{"compound": "SbAsTe3", "space_group": "P21/m", "method": "r2SCAN+rVV10", "volume per atom [Å³ per atom]": 31.1}
{"compound": "BaZnOSe", "space_group": "Cmcm", "method": "HSE", "volume per atom [Å³ per atom]": 21.0}
{"compound": "ScVO3", "space_group": "Ibca", "method": "r2SCAN+U", "volume per atom [Å³ per atom]": 11.1}
{"compound": "sudovikovite (platinum(IV) selenide)", "method": "r2SCAN+D4", "volume per atom [Å³ per atom]": 21.6, "experimental value": "volume = 20.18 Å³/atom (diffraction)"}
{"compound": "Ti2As3Se", "space_group": "P4mm", "method": "r²SCAN", "volume per atom [Å³ per atom]": 17.4}
{"compound": "Sr3Nb5O15", "space_group": "C2/m", "method": "r²SCAN", "volume per atom [Å³ per atom]": 13.6}
{"compound": "Ca2Pd6As3", "space_group": "P-62m", "method": "r²SCAN", "volume per atom [Å³ per atom]": 18.5}
{"compound": "Sc6CdTe2", "space_group": "Pnma", "method": "GGA-PBEsol", "volume per atom [Å³ per atom]": 23.1}
{"compound": "Li2SrZn2Si2", "space_group": "R-3m", "method": "r²SCAN", "volume per atom [Å³ per atom]": 18.9}
{"compound": "CaAl4O7", "space_group": "C2/c", "method": "HSE", "volume per atom [Å³ per atom]": 12.4, "experimental value": "volume = 12.43 Å³/atom (diffraction)"}
{"compound": "trirutile cobalt(II) antimonate", "method": "r²SCAN", "volume per atom [Å³ per atom]": 11.3, "experimental value": "volume = 11.14 Å³/atom (diffraction)"}
{"compound": "Ni2SbTe", "space_group": "P-6m2", "method": "r2SCAN+rVV10", "volume per atom [Å³ per atom]": 17.5}